DFT-PBEsol predicts that TiTaMoCo (F-43m, cubic) has an elastic constant C44 of 84.15 GPa, a Poisson's ratio (Hill average) of 0.300, a longitudinal speed of sound in a polycrystal of 5.655 km/s, a transverse speed of sound in a polycrystal of 3.021 km/s and an elastic Debye temperature of 412.1 K.

DFT-HSE06 predicts that LaCoAs (I41md) has a density of states within about 0.2 eV of the Fermi level of 0.418 states/eV per atom, a shear modulus (Hill average) of 49.00 GPa, a Young's modulus (Hill average) of 127.3 GPa, an elastic constant C11 of 159.6 GPa, an elastic constant C12 of 79.00 GPa and an elastic constant C13 of 69.95 GPa.

SevenNet-l3i5 (machine-learned potential) gives Pt2Pd8MgInGe2 (I4/mmm, tetragonal) (under biaxial strain of +1.2% in the (001) plane) an energy relative to the unstrained cell of 1.657 meV/atom and a mean in-plane stress, positive in tension of 1.304 GPa.

r2SCAN+D3(BJ) gives body-centered cubic argon (remark: doubtful: two programs disagree under rVV10) a volume of 38.1 Å³ per atom.

DFT-r2SCAN predicts that Hf2Al (Cmcm, orthorhombic) has a calculated band gap of 0.00 eV.

DFT-r2SCAN predicts that Fe6AlGaB (P-6, hexagonal) (ferromagnetically ordered) has an energy of formation of -0.15 eV per atom.

DFT-r2SCAN gives ZrPtGe (Pnma, orthorhombic) (under biaxial strain of -0.5% in the (001) plane) a volume of 17.0 Å³ per atom. Measurements on unstrained ZrPtGe (Pnma) find a volume of 16.91 Å³/atom (295 K, diffraction).

DFT-PBEsol predicts that Mn2Ti3GaS8 (R-3m) (remark: not the ground state) has a density of 3.786 g/cm³, a mean distance to the nearest neighbour of 2.342 Å, a lattice constant a of 6.954 Å, a lattice constant c of 18.21 Å and a mean distance from the Ti site to its 6 nearest neighbours of 2.440 Å.

DFT (LDA) predicts that carbon dioxide-III (uniaxial strain ε = +1.2% along [100]) has a calculated smallest direct gap of 6.711 eV.

rev-vdW-DF2 predicts that Ge8SiC7 (P3m1, trigonal) (under biaxial strain of -0.8% in the (0001) plane) has a volume of 13.6 Å³ per atom.

PET-OMat-S (machine-learned potential) gives IrAlF6 (R-3, rhombohedral) a lowest optical phonon at the zone centre (negative if imaginary) of 145.6 cm⁻¹.

DFT-HSE06 predicts that CrMoS4Cl (P4/nmm, tetragonal) has a net moment of 0.00 μB per atom.

HSEsol gives lutetium oxysulphide (P-3m1, trigonal) a calculated smallest direct gap of 4.194 eV. In the lab, it shows a band gap of 4.48 eV (powder, diffuse reflectance).

DFT (LDA) predicts that GaVSe4 (Pnc2, orthorhombic) has a volume of 19.9 Å³ per atom.

optB88-vdW predicts that BaCu2SnGe (I4mm) (-1.2% biaxial strain in the (001) plane) has a density of states within about 0.2 eV of the Fermi level of 0.385 states/eV per atom.

DFT-HSE06 gives SrHOCl (P63mc) (+2.25% biaxial strain in the (11-20) plane) a mean electron mass of 0.42 electron masses.

DFT-r2SCAN predicts that AgTiSnS4 (Imma, orthorhombic) has a volume of 21.3 Å³ per atom.

MACE-MPA-0 (machine-learned potential) gives LaMnNP (P4/nmm, tetragonal) (under biaxial strain of +3% in the (001) plane) a volume of 15.0 Å³ per atom.

HSEsol predicts that an atomically thin sheet of SnGeS2Se2 has a calculated smallest direct gap of 1.269 eV.

DFT-r2SCAN gives RbZn2I5 (C2, monoclinic) a calculated smallest direct gap of 3.604 eV.

DFT-PBEsol predicts that VPd3 (P63/mmc) (-0.75% biaxial strain in the (0001) plane) has a lattice constant a of 5.384 Å, a lattice constant c of 4.442 Å, a density of 11.03 g/cm³, a mean distance to the nearest neighbour of 2.664 Å, a shortest distance from Pd to its first shell of neighbours of 2.655 Å and a longest distance from Pd to its first shell of neighbours of 2.729 Å.

DFT-PBEsol gives Mn3Mg3Se2Te4 (Cm, monoclinic) a net moment of 1.25 μB per atom.

r2SCAN-L predicts that Cu2HgGeS4 (Pmn21, orthorhombic) (at a pressure of 12 GPa) has an onset of strong absorption (10 per μm) of 2.313 eV, a reflectance at 589 nm of 28.83 %, a refractive index at 589 nm of 3.281, an extinction coefficient at 589 nm of 0.340, a refractive index at 193 nm of 2.259 and an extinction coefficient at 193 nm of 1.569.

DFT-HSE06 gives indium(II) telluride-I (under biaxial strain of -2.4% in the (100) plane) a calculated smallest direct gap of 0.225 eV, an energy relative to the unstrained cell of 6.315 meV/atom and a mean in-plane stress, positive in tension of -1.314 GPa. As measured, unstrained InTe (tetragonal TlSe-type, I4/mcm) has a band gap of 0.4 eV (77 K, scanning tunnelling spectroscopy).

EAM (force field) predicts that WTa5Ti2 (P-4m2, tetragonal) has a volume of 18.0 Å³ per atom.

DFT (LDA) gives Heusler NbCo2Al (Fm-3m, cubic) a density of states within about 0.2 eV of the Fermi level of 0.822 states/eV per atom, a mean Fermi velocity of 2.242 10⁵ m/s, a spin polarisation near the Fermi level of 2.51 % and a largest spin moment on one atom of 0.723 μB. In experiments on it, the ordered moment is 0.67 μB (for Co).

DFT-PBEsol gives caesium tin bromide (P4/mbm, tetragonal) (under biaxial strain of +3% in the (001) plane) a volume of 39.7 Å³ per atom.

PET-OMat-S (machine-learned potential) gives Nb3Ru2Mo2 (R-3m) an elastic constant C44 of 84.07 GPa, a Poisson's ratio (Hill average) of 0.337, a longitudinal speed of sound in a polycrystal of 5.758 km/s, a transverse speed of sound in a polycrystal of 2.857 km/s and an elastic Debye temperature of 377.1 K.

DFT-PBEsol predicts that YSc4Ni5 (P4/mmm, tetragonal) (remark: doubtful) has a density of states within about 0.2 eV of the Fermi level of 0.615 states/eV per atom.

DFT-PBEsol predicts that FeIr2 (P21/m, monoclinic) has a density of states within about 0.4 eV of the Fermi level of 1.089 states/eV per atom and a largest spin moment on one atom of 2.228 μB.

DFT-r2SCAN gives HgIn4Sb4S (R3m) a lattice constant a of 4.591 Å, a lattice constant c of 55.26 Å, a density of 5.823 g/cm³ and a mean distance to the nearest neighbour of 2.738 Å.

MS1 predicts that Sr2CuPd3P4 (P-4m2) has a density of states within about 0.2 eV of the Fermi level of 0.361 states/eV per atom.